Simulation summary

Calculations on the (010) surface plane of Ta4VC5 (space group Immm) (6.6 Å thick film) with GGA-PBE yield an electronic density of states near the Fermi level (within about 0.2 eV) of 0.366 states/eV per atom. Calculations on the (11-20) surface plane of Li4Ag2PbBi (space group R3m) (7.1 Å thick film) with r2SCAN+SOC (remark: doubtful) yield an electronic density of states near the Fermi level (within about 0.2 eV) of 0.323 states/eV per atom. With GGA-PBE, we obtain for a (111) thin film of NiSi2 (nickel disilicide) (thickness ≈ 12 Å) an electronic density of states near the Fermi level (within about 0.2 eV) of 0.303 states/eV per atom. With r2SCAN+rVV10, we obtain for a nanosheet of WHfSe4 (space group Cm) (number of layers: 2) an electronic density of states near the Fermi level (within about 0.2 eV) of 0.463 states/eV per atom. With revPBE, we obtain for a (10-10) film of TaN (about 7 Å thick, with V for the outermost Ta) an electronic density of states near the Fermi level (within about 0.2 eV) of 0.562 states/eV per atom. With r2SCAN meta-GGA, we obtain for the (11-20) surface plane of MnCo (space group P-6m2) (6.1 Å thick film) an electronic density of states near the Fermi level (within about 0.2 eV) of 0.907 states/eV per atom, a spin polarization around the Fermi energy of -49.42 % and a maximum atom-resolved spin moment of 3.868 Bohr magnetons. Calculations on AgCu2Sn (space group Cmcm) with GGA-PBEsol (remark: doubtful) yield an electronic density of states near the Fermi level (within about 0.2 eV) of 0.278 states/eV per atom. With GGA-PBEsol, we obtain for the (001) surface plane of Ti3CN2 (space group Immm) (9.0 Å thick film) an electronic density of states near the Fermi level (within about 0.2 eV) of 0.473 states/eV per atom. With GGA-PBE, we obtain for the (10-10) surface plane of alpha-tantalum hemicarbide (space group P-3m1) (10.7 Å thick film) an electronic density of states near the Fermi level (within about 0.2 eV) of 0.669 states/eV per atom. With r2SCAN meta-GGA, we obtain for the (110) surface plane of Hf3TiC2N2 (space group P4mm) (9.1 Å thick film) an electronic density of states near the Fermi level (within about 0.2 eV) of 0.185 states/eV per atom. Calculations on fcc nickel with GGA-PBE yield an electronic density of states near the Fermi level (within about 0.2 eV) of 1.598 states/eV per atom, a Fermi velocity averaged over the Fermi surface of 2.941 10⁵ m/s, a spin polarization around the Fermi energy of -78.95 % and a maximum atom-resolved spin moment of 0.669 Bohr magnetons. In the lab, it shows an ordered moment of 0.62 μB (for Ni, neutron scattering). Calculations on the (10-10) surface of PdTe2 (space group P-3m1) (7.1 Å film) with GGA-PBE yield an electronic density of states near the Fermi level (within about 0.2 eV) of 0.255 states/eV per atom. Calculations on the (10-10) surface of PtCdAl2 (space group P-3m1) (3.6 Å film) with GGA-PBEsol yield an electronic density of states near the Fermi level (within about 0.2 eV) of 0.587 states/eV per atom. Calculations on NiAgCu4 (space group Cm) with GGA-PBE yield an electronic density of states near the Fermi level (within about 0.2 eV) of 0.419 states/eV per atom. With r2SCAN+rVV10, we obtain for the (110) surface plane of CdO (cadmium oxide) (space group Fm-3m) (6.6 Å thick film) an electronic density of states near the Fermi level (within about 0.2 eV) of 0.150 states/eV per atom. With GGA-PBE, we obtain for the (11-20) surface plane of CuMnSe2 (space group R-3m) (7.4 Å thick film) an electronic density of states near the Fermi level (within about 0.2 eV) of 0.338 states/eV per atom, a spin polarization around the Fermi energy of 99.64 % and a maximum atom-resolved spin moment of 4.067 Bohr magnetons. With GGA-PBE, we obtain for D022 titanium trialuminide an electronic density of states near the Fermi level (within about 0.2 eV) of 0.418 states/eV per atom and a Fermi velocity averaged over the Fermi surface of 4.736 10⁵ m/s. Calculations on 1T-CrTe2 (space group P-3m1) with revPBE yield an electronic density of states near the Fermi level (within about 0.2 eV) of 0.485 states/eV per atom, a Fermi velocity averaged over the Fermi surface of 5.417 10⁵ m/s, a spin polarization around the Fermi energy of 46.50 % and a maximum atom-resolved spin moment of 2.715 Bohr magnetons. Calculations on the (010) surface plane of HfNbN2 (space group C2/m) (4.6 Å thick film) with GGA-PBE yield an electronic density of states near the Fermi level (within about 0.2 eV) of 0.728 states/eV per atom. With GGA-PBE, we obtain for a (10-10) thin film of Fe2Ni (approximately 10 Å thick, {211} in cubic notation, with ruthenium replacing the outermost iron) an electronic density of states near the Fermi level (within about 0.2 eV) of 1.427 states/eV per atom, a spin polarization around the Fermi energy of -7.40 % and a maximum atom-resolved spin moment of 2.346 Bohr magnetons. Calculations on FeCo2Ni (space group I-4m2) with GGA-PBEsol yield an electronic density of states near the Fermi level (within about 0.2 eV) of 0.848 states/eV per atom, a Fermi velocity averaged over the Fermi surface of 3.072 10⁵ m/s, a spin polarization around the Fermi energy of -54.00 % and a maximum atom-resolved spin moment of 2.553 Bohr magnetons. With GGA-PBE, we obtain for a (10-10) thin film of NbN (niobium nitride) (thickness ≈ 8 Å) an electronic density of states near the Fermi level (within about 0.2 eV) of 0.470 states/eV per atom. Calculations on the (10-10) surface plane of hcp ruthenium (space group P6_3/mmc) (9.4 Å thick film) with DFT-LDA yield an electronic density of states near the Fermi level (within about 0.2 eV) of 1.298 states/eV per atom. Calculations on the (001) surface plane of Pd (palladium) (space group Fm-3m) (11.6 Å thick film) with GGA-PBE yield an electronic density of states near the Fermi level (within about 0.2 eV) of 2.209 states/eV per atom.